HSE06@PBE gives beta-Si3N4 (P63/m) (+4.5% shear strain between [11-20] and [1-100]) a calculated smallest direct gap of 6.023 eV. Experimentally, unstrained Si3N4 (cubic spinel, Fd-3m) has a band gap of 4.8 eV (powder, soft X-ray absorption and emission spectroscopy).
HSE06@PBE predicts that vacancy-ordered double perovskite Cs2PbCl6 (Fm-3m) (+1.5% uniaxial strain along [111]) has a calculated smallest direct gap of 2.557 eV.
PW91 gives tungsten dinitride (P6₃/mmc, No. 194) (uniaxially strained by +2.4% along [0001]) a calculated smallest direct gap of 1.607 eV.
DFT-PBEsol predicts that ScPbSe₂I (I4̄m2, No. 119) has a calculated smallest direct gap of 1.053 eV.
DFT-PBEsol predicts that ST12 germanium has a calculated smallest direct gap of 0.243 eV.
GLLB-SC gives Ge₄S₂SeTe (Pm, No. 6) a calculated smallest direct gap of 1.276 eV.
DFT-HSE06 predicts that cubic indium(III) nitride has a calculated smallest direct gap of 0.510 eV. Measurements on it find a band gap of 0.61 eV (zincblende, direct).
HSE06@PBE predicts that MgCdZn₂Te₄ (Cm, No. 8) (-0.75% (001) biaxial strain) has a calculated smallest direct gap of 2.004 eV.
MS2 gives ordered In₀.₅Ga₁.₅O₃ (R3, No. 146) a calculated smallest direct gap of 2.724 eV. Measurements on In0.5Ga1.5O3 (alloy, monoclinic beta-Ga2O3 type (dominant), C2/m) find a band gap of 4.55 eV (film).
DFT (LDA) gives Sr₃Pb₃Nb₄S₁₆ (C2/m, No. 12) (in the Ba₃Pb₃Nb₄S₁₆ lattice) a calculated smallest direct gap of 1.592 eV.
HSE06@PBE predicts that strontium sulfite (P2₁/m, No. 11) has a calculated smallest direct gap of 5.928 eV.
GW (G0W0@PBEsol) gives 4H-germanium carbide (P6₃mc, No. 186) (relaxed from P63mc) a calculated smallest direct gap of 4.108 eV.
HSE06@PBE predicts that ordered Ta₁.₅Nb₀.₅O₅ (Pm, No. 6) (pressurized to 10 GPa) has a calculated smallest direct gap of 4.560 eV.
DFT-r2SCAN gives Al₆N₅P (Cm, No. 8) ((001) biaxial strain, ε∥ = -3%, ε⊥ = 0) a calculated smallest direct gap of 1.068 eV.
HSE06@PBE gives rubidium magnesium fluoride (Pm3̄m, No. 221) (in the CsMgF₃ lattice) a calculated smallest direct gap of 8.667 eV.
GW (G0W0@PBEsol) predicts that ordered Sn₀.₅Ge₀.₅Se (Pmc2₁, No. 26) has a calculated smallest direct gap of 1.233 eV.